compound & space group & lab value & functional & remark & calculated electronic band gap [eV] \\
\hline
tetragonal ZnCN2 & I-4m2, #119 & ZnCN2 (I-42d): band gap = 4.32 eV (indirect gap) & HSE06 & - & 4.3 \\
tetragonal YOF & - & YOF (R-3m): band gap = 7.2 eV (powder) & HSE06 & - & 6.6 \\
orthorhombic VRuOs & Ama2, #40 & - & r²SCAN & - & 0.0 \\
CsNdNb2O7 & P4/mmm & CsNdNb2O7 (phase not stated): band gap = 3.64 eV (powder) & r²SCAN & 4f levels left out & 1.9 \\